Computed values

According to SevenNet-l3i5 (machine-learned potential), Mg2CdN2 (C2/m) (at the lattice parameters of Mg2ZnN2) has a wavenumber of the lowest-lying optical phonon at the Brillouin zone centre (negative if imaginary) of 35.83 cm-1.
As measured, InNbO4 (P2/c) has a volume of 11.96 Å³/atom (diffraction). At the DFT (LDA) level, InNbO4 (P2/c) shows a volume of 11.6 Å³ per atom.